Simulation summary

ordered La2SnBr0.5Cl1.5 (P3m1, #156) was studied in HSE06, where its computed band gap Eg equals 0.5 eV. Within r²SCAN+U, CuV2O6 (copper metavanadate) (P-1, #2) (remark: the magnetic order is undecided) is found to have a maximum magnetic moment on an individual atom of 0.65 μ_B, a magnetisation μ0M of 0.00 T and a lowest energy among non-FM spin configurations, referenced to FM of 0.0 meV per magnetic atom. Measurements on it find an ordered moment of 0.72 μB (triclinic, for Cu, 0 K, powder neutron diffraction with NMR extrapolation). Within PBE, Li2ZnCr2O8 (P-4) is found to have an enthalpy of formation of -1.8 eV/atom. Within PBE, willemite-II Si3N4 (I-43d) is found to have a magnetic moment per atom of 0.0 μ_B/atom. Within r2SCAN, KAu2 (Fd-3m) (no spin) is found to have a mass per unit volume of 10.68 g/cm³, a cohesive energy of the solid of 2.89 eV/atom and a total DOS at the Fermi energy of 0.278 per eV per atom. Within r2SCAN, MgMn2Ni4Al (P4/mmm, #123) is found to have a maximum magnetic moment on an individual atom of 3.74 μ_B, a magnetisation μ0M of 1.19 T, an absolute spin polarisation at the Fermi level of 44 % and a lowest energy among non-FM spin configurations, referenced to FM of 69.5 meV per magnetic atom. Within HSE06, Cs2NaYBi2 (P-4m2) is found to have a computed Eg^dir of 1.57 eV. Li2Ag2O3 (P-1, #2) was studied in r2SCAN, where its mass per unit volume equals 5.29 g/cm³, its formation energy ΔEcp relative to the most competing phases equals 98 meV/atom, its cohesive energy of the solid equals 3.40 eV/atom and its total DOS at the Fermi energy equals 0.18 per eV per atom. Y2CI2 (R-3m, #166) was studied in r²SCAN+rVV10, where its mass per unit volume equals 5.47 g/cm³, its formation energy ΔEcp relative to the most competing phases equals -7 meV/atom and its cohesive energy of the solid equals 5.07 eV/atom. GdAlI (P-3m1, #164) was studied in r²SCAN+rVV10, where its cell volume per atom equals 30 Å³ per atom. Within r2SCAN, CsYCdSe3 (Cmcm, #63) is found to have a mass per unit volume of 4.93 g/cm³, a formation energy ΔEcp relative to the most competing phases of -8 meV/atom and a cohesive energy of the solid of 3.86 eV/atom. Measurements on CsYCdSe3 (Cmcm) find a density of 5.114 g/cm³ (orthorhombic, 153 K, calculated from X-ray cell). Within r2SCAN, NaVSi2O6 pyroxene is found to have a mass per unit volume of 3.52 g/cm³, a formation energy ΔEcp relative to the most competing phases of -36 meV/atom and a cohesive energy of the solid of 6.04 eV/atom. Rb2KFeF5 (Fmmm, #69) was studied in r²SCAN+U, where its computed band gap Eg equals 2.9 eV. Within r2SCAN, SiF4 (I-43m) is found to have a mass per unit volume of 2.24 g/cm³, a formation energy ΔEcp relative to the most competing phases of -3342 meV/atom and a cohesive energy of the solid of 5.02 eV/atom. Experiment gives it a density of 2.18 g/cm³. Within PBE, NiSiSe (Pca21, #29) is found to have an enthalpy of formation of -0.3 eV/atom. Within r²SCAN+rVV10, Hg3AsO4 (P21/c, #14) is found to have a rigidity modulus of 16 GPa and a modulus of elasticity in tension of 44 GPa.